Simulation summary

Calculations on a 2D slab of W4Te3S5 with PBE (remark: doubtful) yield an E_vac − E_F of 5.06 eV.

With HSE06@PBE, we obtain for GaBNP in P-6m2 a calculated widest gap in the density of states around E_F of 0.631 eV and a calculated HOMO-LUMO gap of 0.631 eV.

With SevenNet-0 (machine-learned potential), we obtain for a 2D slab of W3Se5S (remark: doubtful: the cell and its end members may not have kept one structure) an E_mix (reference: WS2 and WSe2 sheets of the same type) of 1.871 meV atom⁻¹.

With HSE06, we obtain for the (100) tetragonal Cs2FI surface in No. 127 (17.4 Å film) a calculated VBM–CBM gap of 3.16 eV.

With HSE06@PBE, we obtain for a 2D slab of beta-MgCl2 in No. 164 (1 layer) a valence band maximum below the vacuum level of 9.20 eV.

With PBE+D3(BJ), we obtain for a 2D slab of tetragonal Ta4SeS in No. 99 (1 layer) (remark: doubtful) an E_vac − E_F of 3.61 eV.

Calculations on the (100) surface of RbAuO2 in Cmcm (9.4 Å film) with PBEsol yield a valence band maximum below the vacuum level of 3.59 eV.

With PBE, we obtain for the (100) tetragonal LaIrSi3 surface in No. 107 (4.3 Å film) an E_vac − E_F of 3.97 eV.

With PBE, we obtain for tetragonal SiSe2 in No. 122 a G_VRH of 14.33 GPa, an E_Hill of 34.52 GPa, a second-order elastic constant C11 of 38.97 GPa, a second-order elastic constant C12 of -1.58 GPa, a second-order elastic constant C13 of 17.93 GPa and a second-order elastic constant C33 of 35.53 GPa.

Calculations on the (010) MnP-type PdSi surface in No. 62 (3.5 Å film) with r2SCAN yield an E_vac − E_F of 4.65 eV.

Calculations on a substitutional Mo impurity at the W site (MoW) in orthorhombic WO3 in No. 63 (1 in 8) with PBE (remark: doubtful: the cells may differ in a second way, such as a distortion that only some of them made, so their differences needn't come from the stated change) yield an energy of substitution of 0.90 eV.

Calculations on Nb6AlGa in Pm-3 with PET-OMAD-S (machine-learned potential) yield a ΔE_mix vs. Pm-3n Nb3Ga and Pm-3n Nb3Al of -1.272 meV atom⁻¹.

Calculations on the (100) orthorhombic ZnGeN2 surface (13.8 Å film) with optB88-vdW yield a valence band maximum below the vacuum level of 5.76 eV.

Calculations on a neutral Hf-site vacancy (VHf) (site 2 of 2) in monoclinic Hf3Zr2N5 in No. 12 (30-atom cell) with r2SCAN yield an average outward displacement of the defect's nearest neighbors of 0.110 Å and a largest displacement of a host atom of 0.116 Å.

With MACE-MPA-0 (machine-learned potential), we obtain for LuTiN2 in P4/mmm (remark: without LO-TO splitting) a highest phonon wavenumber at q = 0 (without LO–TO splitting) of 563 cm⁻¹.

With HSE06, we obtain for a 2D slab of ZrTiPt2Se4Te4 (remark: doubtful) an E_vac − E_CBM of 4.38 eV.

With PET-OMat-S (machine-learned potential), we obtain for a substitutional Cd impurity at the Zn site (CdZn) (next to 1 S and 3 Se) in trigonal Zn2SSe in No. 156 (1 in 18) an energy of substitution of 0.47 eV.

With MACE-MPA-0 (machine-learned potential), we obtain for the (110) cubic Li3In surface in No. 225 (9.4 Å film) a surface energy per unit area of 0.54 J/m2.

With PBE+D3(BJ), we obtain for monoclinic CdBiO2Br in No. 11 a mean nearest-neighbour (NN) separation for bromine of 2.680 Å.

With PW91, we obtain for Cd4ZnS5 in Cm an average volume per atom of 25.1 Å³ per atom.

With PET-OMAD-S+D3(BJ) (machine-learned potential), we obtain for Hf2Sn2Se3S5 in Cm an average volume per atom of 22.0 Å³ per atom.

With B3LYP+D3(BJ), we obtain for rhombohedral HfNCl in No. 166 (under +1.6% of biaxial strain in the (0001) plane (on the ordered crystal's own axes)) a calculated widest gap in the density of states around E_F of 3.678 eV and a calculated HOMO-LUMO gap of 3.678 eV. When unstrained HfNCl (β, R-3m) is measured, the band gap is 3.5 eV (indirect, approximate).

Calculations on the (111) cubic Cs2TeCl6 surface in No. 225 (11.6 Å film) with LDA yield a calculated VBM–CBM gap of 2.40 eV. In experiments on bulk Cs2TeCl6 (Fm-3m), the optical gap is 3.15 eV (powder, 300 K, UV-vis absorption).

With PBEsol, we obtain for a neutral Ti-site vacancy (VTi) (site 1 of 2) in monoclinic NbWTi2O8 in No. 6 (24-atom cell) a near-Fermi-level density of states (DOS, window half-width ≈ 0.4 eV) of 0.180 states/eV per atom.